Calculated properties

compound	functional	result	experiment
rhombohedral GeSb2Te4(0001)/palmierite-type Sr3V2O8(0001) interface	r2SCAN+rVV10	W_sep 0.296 J/m^2; shortest interatomic distance across the interface 3.35 Å; interfacial dipole 0.561 eV	-
cubic TaRbO3	r2SCAN	volume per atom 13 Å3/atom	TaRbO3 (C2/m): volume 16.53 Å³/atom (diffraction)